Simulation summary

compound; space group; case; functional; remark; calculated bandgap energy [eV]; lab value
CuIr₂Ta; I4/mmm; +0.8% biaxial strain parallel to (001); r²SCAN+SOC; -; 0.00; -
cubic double perovskite strontium aluminum niobate; -; -; LC-ωPBE; -; 10.11; -
B11 AgTi; P4/nmm; uniaxially strained by +1.6% along [110]; HSE06; -; 0.00; -
BaMg3O4; Cmmm; -; DD-r²SCANH; -; 4.88; -
zinc selenide (ZnSe); -; -; r²SCAN+D3(BJ); -; 1.94; band gap 2.8 eV (cubic)
ilmenite-type calcium stannate; -; -; HSEsol; -; 4.68; band gap 4.4 eV (powder, optical absorption)
NiMoTiHf; F-43m; -; r²SCAN+rVV10; -; 0.00; -
BaSn2O3; C2/c; +0.75% shear strain between [001] and [010]; HSE06; -; 1.72; -
CdMnTe₂; P-4m2; -; PBEsol; -; 0.00; CdMnTe2 (alloy, F-43m): band gap 2.1 eV (293 K, optical absorption edge)
Ru₄VZr₃; Im-3m; -; HSE06; -; 0.00; -
Au₂Rb₆IBr₃; C2; lattice fixed to that of Cs₆Au₂IBr₃; DD-r²SCANH; -; 5.19; -
tantalum disilicide (TaSi₂); Cmcm; -; HSE12s+SOC; -; 0.00; TaSi2 (P6422): band gap 0 eV (a metal, no gap)
ScTiIr; P-62m; -; r²SCAN; -; 0.00; -
Nb₂BaF₆; P-31m; -; HSE06; doubtful: the gap is so narrow that the bands may be crossed or inverted; 0.06; -
BiMgAsO₄; Cm; -; LDA; -; 2.29; -
ZnSr₂S₂F₂; P-4m2; -; GW (G₀W₀@r²SCAN); -; 4.49; -
CsGeF3; P21/m; -; MGGAC; -; 4.47; -
BC8 silicon; -; +0.5% biaxial strain parallel to (111); vdW-DF2; -; 0.00; unstrained Si (BC8, Ia-3): band gap 0.03 eV (direct)
zinc-blende CdTe; F-43m; -; AM05; -; 0.63; band gap 1.5 eV (sphalerite, at Γ)
Cs2Cu2Cl2IBr; Amm2; -; DD-RSH-CAM; -; 5.25; -
Sn₄Ni₃; C2/m; -; TPSS; -; 0.00; band gap 0 eV (metallic, no gap)
rock salt lead sulfide; -; uniaxially strained by +0.5% along [110]; HSE06; -; 0.83; unstrained PbS (galena, Fm-3m): band gap 0.4 eV
tellurium disulfide (TeS₂); C2; +4.5% [001]/[010] shear strain; M05-2X; -; 4.28; -
TiTa₂Si₃C₆; P3m1; +1.2% [0001]/[11-20] shear strain; HSE06; -; 0.00; -